Simulation summary

When AlC (#194) is calculated with WC, the density of states within about 0.2 eV of the Fermi energy is 0.557 states/eV per atom and the Fermi velocity averaged over the Fermi surface is 5.053 10⁵ m/s.

When FeCo2Ge (Fm-3m) is measured, the saturation moment per atom is 1.525 μB (polycrystal, magnetometry). We ran SCAN on Heusler FeCo2Ge (Fm-3m) and found that its net magnetic moment μ is 1.50 Bohr magnetons per atom.